Within PBE, tetragonal K3PS4 (space group I-42m) is found to have a m_e* of 0.51 m_e.
matlockite (PbFCl) (space group P4/nmm) (at 2 GPa) was studied in PBEsol (remark: doubtful), where its hole conductivity effective mass (directional harmonic mean) equals 0.892 m_e.
trigonal Ge7C (space group P3m1) was studied in PBEsol, where its cell volume per atom equals 20.0 Å^3/atom.
Within SCAN, β′-AgZn (space group Pm-3m) is found to have a density of states N(E) averaged over approximately E_F ± 0.2 eV of 0.232 states/eV per atom and a mean carrier speed at the Fermi energy of 15.30 10⁵ m/s.
Within LDA, hexagonal Ta2CrN3 (space group P-6m2) (P = 4 GPa) (remark: doubtful) is found to have a lattice parameter along the a axis of 2.841 Å, a unit-cell parameter c of 8.163 Å, a density ρ of 13.27 g/cm^3, an average nearest-neighbor distance of 2.113 Å and a Cr-site bond length averaged over the 6 nearest neighbours of 2.067 Å.
Within optB88-vdW, tetragonal Sr2RuSnO6 (space group I4/m) (P = 10 GPa) is found to have a net magnetization of 0.20 μB per atom.
Within PBEsol, orthorhombic TiSiO4 (space group Cmmm) (biaxial ε_∥ = -1.5%, (001) plane) is found to have a calculated E_g (direct) of 1.054 eV.
cubic LiCr4Ni3O12 (space group Im-3) was studied in PBE+U, where its ΔE_f equals -1.68 eV atom⁻¹.
Within PBE+U, tetragonal MnO (space group I-4m2) (biaxial ε_∥ = -1.5%, (001) plane) is found to have a largest atomic spin magnetic moment of 4.414 Bohr magnetons. In experiments on unstrained MnO (Fm-3m), the ordered moment is 5 μB (for Mn, neutron diffraction).
rhombohedral GeSi7 (space group R3m) (ε_[0001] = -3%, uniaxial) was studied in PBEsol, where its lattice parameter along the a axis equals 3.885 Å, its unit-cell parameter c equals 36.67 Å, its density ρ equals 2.798 g/cm^3, its average nearest-neighbor distance equals 2.326 Å, its minimum first-shell distance around Si equals 2.310 Å and its largest Si–ligand distance in the first coordination shell equals 2.370 Å.
Within PBE, monoclinic HfTiV2O8 (space group P2) (biaxial ε_∥ = +1.6%, (001) plane) is found to have a lattice parameter along the a axis of 5.517 Å, a unit-cell parameter b of 5.529 Å, a unit-cell parameter c of 5.515 Å, a density ρ of 5.207 g/cm^3, an average nearest-neighbor distance of 1.942 Å and a minimum first-shell distance around V of 1.926 Å.
Within PBEsol, tetragonal Co2ZrSi2 (space group I4/mmm) (biaxial ε_∥ = +1%, (001) plane) is found to have a lattice parameter along the a axis of 3.746 Å, a unit-cell parameter c of 9.531 Å, a density ρ of 6.585 g/cm^3, an average nearest-neighbor distance of 2.365 Å, a minimum first-shell distance around Zr of 2.895 Å and a largest Zr–ligand distance in the first coordination shell of 3.031 Å.
Within rev-vdW-DF2, orthorhombic SnGeTe4 (space group Cmc21) (biaxial ε_∥ = +0.75%, (010) plane) is found to have a largest Sn–ligand distance in the first coordination shell of 3.084 Å.
HfZrTi2Si4 (space group Pmmm) was studied in PBEsol, where its cell volume per atom equals 15.7 Å^3/atom.
Within PBE+D4+U, 2H-CuAlO2 (biaxial ε_∥ = -2%, (0001) plane) is found to have a calculated energy band gap of 2.33 eV.
orthorhombic Ba2ZrTiO6 (space group Pmm2) (+3% biaxial strain in (001), no Poisson relaxation) was studied in PBE, where its calculated energy band gap equals 2.19 eV. As measured, unstrained Ba2ZrTiO6 (alloy, Pm-3m) has a band gap of 3.3 eV (diffuse reflectance).
Within PBEsol, monoclinic HfZrO4 (space group P21/m) (fixed HfTiO4 cell) (remark: without LO-TO splitting) is found to have a top zone-centre optical mode of 907 1/cm.
orthorhombic ScGe2NbO6 (space group Amm2) (biaxial ε_∥ = -1%, (001) plane) was studied in PBE, where its largest Nb–ligand distance in the first coordination shell equals 2.004 Å and its out-of-plane strain ε_⊥ for the (001) orientation equals 1.162 %.
Within PBE, hexagonal ScIn2AlO6 (space group P-6m2) is found to have a ΔE_f of -2.34 eV atom⁻¹.
Sn2GeSiO8 (space group I-4) was studied in MACE-MPA-0 (machine-learned potential), where its bulk elastic modulus equals 191 GPa.
PbSi4Ge5 (space group Imm2) was studied in SevenNet-0 (machine-learned potential), where its bulk elastic modulus equals 57 GPa.
Within LDA, tetragonal InScN2 (space group P-4m2) (fixed GaScN2 cell) is found to have a relative permittivity ε_r (electronic contribution, averaged over directions) of 6.554.
Within AM05, Hf3N2O3 (space group Cmc21) (on the lattice of Ti3N2O3) is found to have a calculated energy band gap of 3.15 eV.
Within PBEsol, GeTiO4 (space group P-4m2) is found to have a ΔE_f of -2.30 eV atom⁻¹.